First-principles data

MgSnN2 in Pna21, (100) surface, 14.8 Å film
functional: DFT-HSE06
calculated smallest direct gap: 1.335 eV
observed: bulk MgSnN2 (alloy, Fm-3m): band gap = 2.3 eV

TiHf$_{2}$NbC$_{4}$ in R3m, no. 160
functional: BEEF-vdW
remark: doubtful: it includes the strain energy of another functional's geometry
formation energy: -0.87 eV/atom

ScAgTe$_{2}$ in P-3m1, no. 164, (10-10) face, thickness t = 10.8 Å
functional: DFT-r2SCAN
ionization potential: 5.30 eV

Zr$_{3}$Ni$_{4}$Si$_{2}$ in P-62m, no. 189
functional: DFT-r2SCAN
volume: 14.7 Å³/atom

Zr$_{2}$VAuN in P4/mmm, no. 123, substitutional Cr impurity at the vanadium site (Cr$_{\mathrm{V}}$), dopant: Cr, 25%
functional: DFT (LDA)
remark: doubtful
density of states within about 0.4 eV of the Fermi level: 0.773 states/eV per atom
spin polarisation near the Fermi level: -0.04 %
net spin moment of the cell: 0.240 μB
largest spin moment on one atom: 1.316 μB

NbRh$_{2}$Al, (110)-oriented film, thickness ~8 Å, Ga replacing the outermost Al atoms
functional: HISS
work function: 4.52 eV

Cu$_{2}$STe in I-42d, no. 122, neutral S on the Te site (S$_{\mathrm{Te}}$), 32-atom host supercell, chemical potentials taken from the elemental phases
functional: DFT-r2SCAN
formation energy: -0.30 eV

Nb$_{2}$W$_{2}$S$_{7}$Te in P3m1, no. 156, substitutional Sb impurity at the Nb site (Sb$_{\mathrm{Nb}}$) (3-fold site), dopant: Sb, 25%
functional: DFT (LDA)
density of states within about 0.4 eV of the Fermi level: 0.378 states/eV per atom

B2 PdIn, substitutional Ti impurity at the In site (Ti$_{\mathrm{In}}$), site fraction 1/16
functional: DFT-PBEsol
density of states within about 0.4 eV of the Fermi level: 0.456 states/eV per atom

PbHgSSe in P3m1, no. 156, substitutional Ga impurity at the Pb site (Ga$_{\mathrm{Pb}}$), site fraction 1/9
functional: DFT (LDA)
remark: doubtful: it includes the strain energy of another functional's geometry
substitution energy: 0.72 eV

Fe$_{2}$Co$_{5}$Ge in Pbam, no. 55, substitutional Si impurity at the Ge site (Si$_{\mathrm{Ge}}$), site fraction 1/4
functional: DFT-HSE06
remark: doubtful: the cell isn't fully relaxed
substitution energy: -0.64 eV

NbVMo$_{8}$Si$_{6}$ in C2, no. 5, neutral Si vacancy defect (Va$_{\mathrm{Si}}$) (next to 8 Mo and 2 Si), 32-atom host supercell, chemical potentials taken from the elemental phases
functional: DFT-HSE06
remark: doubtful: it includes the strain energy of another functional's geometry
formation energy: 2.58 eV

PtNi$_{2}$Cu$_{3}$ in Cm, no. 8, (010) face, thickness t = 7.8 Å
functional: BEEF-vdW
remark: doubtful: it includes the strain energy of another functional's geometry
surface energy: 1.79 J/m2

Sc$_{2}$Ge$_{2}$Se$_{5}$ in Cm, no. 8, (010) face, thickness t = 10.9 Å
functional: DFT-r2SCAN
surface energy: 0.22 J/m2

La4Ti3O12 in R-3, Y substituting for La (6-fold site), 1 in 12
functional: DFT-r2SCAN
remark: doubtful: a label or description may not fit the structure that was computed
mean distance from the doped site to its 6 nearest neighbours: 2.335 Å

Hf$_{3}$Zr$_{2}$S$_{6}$Se$_{4}$ in P3m1, no. 156
functional: HSE06+D3(BJ)
calculated widest gap near the Fermi level: 0.922 eV
calculated gap between filled and empty levels: 0.922 eV

Sc$_{2}$GeTe$_{4}$ in P-1, no. 2, (001) face, thickness t = 19.2 Å
functional: HSE03+SOC
remark: doubtful: it includes the strain energy of another functional's geometry
surface energy: 0.85 J/m2

RhPt$_{4}$Al$_{5}$ in P4/m, no. 83, (110) face, thickness t = 14.3 Å
functional: DFT-r2SCAN
work function: 4.48 eV

SrCo$_{2}$Ga$_{5}$ in Immm, no. 71, (100) face, thickness t = 7.9 Å
functional: DFT-HSE06
density of states within about 0.2 eV of the Fermi level: 0.521 states/eV per atom

InGeTe in R-3m, no. 166, substitutional Sn impurity at the In site (Sn$_{\mathrm{In}}$), site fraction 1/8
functional: vdW-DF2
substitution energy: 0.55 eV

Zr6Co3RuSn6 in P-6
functional: DFT-r2SCAN
density of states within about 0.4 eV of the Fermi level: 0.588 states/eV per atom
energy of mixing from Zr3Co2Sn3 and Zr3Ru2Sn3 in the P-62m structure: 3.863 meV/atom

CsK$_{2}$Br$_{3}$ in Immm, no. 71, (010) face, thickness t = 10.3 Å
functional: r2SCAN+D4
electron affinity: 1.03 eV

BaV2F6 in P-31m, (10-11) surface, 14.3 Å film
functional: DFT-r2SCAN
remark: not the ground state
surface energy: 0.56 J/m2

Tl2CrF6 in P-3m1
functional: r2SCAN+rVV10
density of states within about 0.2 eV of the Fermi level: 0.518 states/eV per atom
spin polarisation near the Fermi level: 100 %
largest spin moment on one atom: 1.870 μB

CsPdBr3 in C2/m, (010) surface, 16.1 Å film
functional: mBEEF
electron affinity: 4.78 eV

La$_{2}$AgSi$_{2}$ in C2/m, no. 12
functional: DFT-PBEsol
shortest distance between two atoms: 2.367 Å

Sr$_{2}$O$_{5}$I in C2, no. 5, (001) face, thickness t = 16.9 Å
functional: DFT-r2SCAN
work function: 3.53 eV

SrAgO2 in P4/mmm, neutral O vacancy, 32-atom cell
functional: DFT-r2SCAN
density of states within about 0.4 eV of the Fermi level: 0.151 states/eV per atom

Ca$_{2}$Pt$_{3}$Sb in R-3m, no. 166, neutral Ca on the Sb site (Ca$_{\mathrm{Sb}}$), 24-atom supercell
functional: DFT-r2SCAN
density of states within about 0.4 eV of the Fermi level: 0.474 states/eV per atom

In$_{5}$Ga$_{3}$As$_{8}$ in Pm, no. 6, neutral In self-interstitial (In$_{\mathrm{i}}$), 32-atom host supercell, chemical potentials taken from the elemental phases
functional: MACE-MPA-0 (machine-learned potential)
formation energy: 2.52 eV

LaY$_{4}$ in R-3m, no. 166, (0001) face, thickness t = 14.4 Å
functional: DFT-r2SCAN
calculated band gap: 0.00 eV

CaRuNiGa$_{2}$ in I-4m2, no. 119, (100) face, thickness t = 8.3 Å
functional: vdW-DF2
remark: doubtful: it includes the strain energy of another functional's geometry
surface energy: 1.11 J/m2